DFT (r2SCAN) predicts that a (110)-oriented C-type Lu2Si2O7 surface (5.3 Å thick layer) has an electron affinity of 2.56 eV. DFT-PBE gives BaSrSnTiO6 (space group Pmm2, no. 25) a conduction-band effective mass of 0.55 m0. DFT-PBE gives a film with its surfaces parallel to the (11-20) planes of CoPt (≈8-Å-thick layer, film plane {110} in the underlying cubic frame, outermost Co exchanged for Ir) an average DOS within approximately ±0.2 eV of the Fermi level of 1.288 states/eV per atom, a spin polarisation near the Fermi level of -42.61 % and a maximum spin magnetic moment on a single atom of 1.991 Bohr magnetons. DFT-PBEsol predicts that RuCoSi2 (space group P4/mmm) (remark: without LO-TO splitting) has a highest-frequency Γ mode without LO–TO splitting of 468 cm⁻¹. TPSS gives a free-standing 2D crystal of 3R-MoSe2 (1L nanosheet) a computed minimum direct energy gap of 1.568 eV. In experiments on bulk MoSe2 (2H, P63/mmc), the smallest direct gap is 1.69 eV (single crystal, 77 K, A exciton series limit, E perpendicular to c, exciton absorption series). DFT (LDA) predicts that quaternary Heusler MnFeCoSi has a spin polarisation near the Fermi level of 19.03 % and a maximum spin magnetic moment on a single atom of 2.338 Bohr magnetons. In experiments on it, the ordered moment is 2.22 μB (polycrystal, for Mn, 295 K, XMCD sum rules). DFT-PBE predicts that the (100) surface of NbTiO4 (space group I-4m2) (7.8 Å film) (remark: doubtful: it includes the strain energy of another functional's geometry) has an E_surf of 0.53 J m⁻². DFT-PBEsol predicts that Pt2Mo-type VNi2 (space group Immm) has an average DOS within approximately ±0.2 eV of the Fermi level of 0.845 states/eV per atom and an average v_F of 3.524 10⁵ m/s. DFT (r2SCAN) predicts that SnGeSi4O12 (space group C2, no. 5) has an alloy formation enthalpy from the C2 parent compounds GeSi2O6 and SnSi2O6 of 4.223 meV atom⁻¹. DFT-PBEsol gives an O atom occupying a P lattice site in a sheet of BP (1/16 substitution) an IP of 4.18 eV. DFT (r2SCAN) predicts that SnGe2Si5 (space group Amm2, no. 38) has a volume per atom of 22.4 Å³/atom. DFT-PBE gives a Pd atom occupying a Ni lattice site (next to 4 Co, 4 Fe and 4 Ni) in Fe2Co3Ni3 (space group P-4m2, no. 115) (x_Pd = 8.33%) a lattice parameter along the a axis of 3.579 angstrom, a lattice constant c of 7.012 angstrom, a ⟨d⟩ from the doped site to its 12 NNs of 2.562 angstrom and a ΔV/V (per-atom volumes) of 1.430 %. DFT (r2SCAN) predicts that a neutral Cu vacancy (4-fold site) in Cu3In2AlO6 (space group C2/m) (36-atom cell) has a computed largest E_g near the Fermi energy of 1.022 eV and a computed energy separation between the highest filled and lowest empty states of 0.000 eV. DFT (LDA) gives a (110)-oriented PbSnTe2 surface (space group P4/mmm, no. 123) (6.4 Å thick layer) an IP of 4.51 eV. DFT-PBE gives a (100)-oriented Cd3Hg2SeTe4 surface (space group I-4m2, no. 119) (4.6 Å thick layer) a mean NN distance of 2.741 angstrom, a vertical distance between the film's topmost and bottommost nuclei of 3.041 angstrom and a closest atom–atom distance of 2.600 angstrom. WC gives a free-standing 2D crystal of AlBN2 (remark: doubtful: the cell and its end members may not have kept one structure) an enthalpy of mixing from the two-dimensional end members BN and AlN of the same structure type of 286.8 meV atom⁻¹. DFT-PBEsol gives AuCuSn2 (space group P-6m2, no. 187) (remark: doubtful) an average DOS within approximately ±0.4 eV of the Fermi level of 0.337 states/eV per atom. DFT (LDA) predicts that a Br atom occupying a S lattice site (next to 1 Cd and 3 Zn) in CdZnS2 (space group P3m1, no. 156) (1/18 substitution) (remark: doubtful: it includes the strain energy of another functional's geometry) has a substitutional energy of 1.38 eV. MS2 predicts that WGeSi (space group I4mm, no. 107) has an average DOS within approximately ±0.2 eV of the Fermi level of 0.153 states/eV per atom and an average v_F of 5.033 10⁵ m/s. PBEsol+D3(BJ) gives CsKTl2O2 (space group P-1, no. 2) (remark: doubtful: it includes the strain energy of another functional's geometry) an E_form of -1.04 eV/atom. MACE-MPA-0 (machine-learned potential) gives a (10-11)-oriented Ni6MoSi6 surface (space group P6/mmm, no. 191) (3.7 Å thick layer) an E_surf of 1.76 J m⁻². DFT (LDA) gives a (100)-oriented Co3Ni2Si10 surface (space group C2/m, no. 12) (10.8 Å thick layer) an average DOS within approximately ±0.2 eV of the Fermi level of 0.368 states/eV per atom. SevenNet-l3i5 (machine-learned potential) gives trigonal Cs3Sb2Br9 (space group P-3m1, no. 164) an E_form of -1.30 eV/atom. HSE06@PBE predicts that a (010)-oriented Au2O3 surface (space group Fdd2, no. 43) (12.8 Å thick layer) (remark: doubtful: the step to a band edge, which was taken from another method's bands, may not hold here) has a computed band gap of 1.16 eV.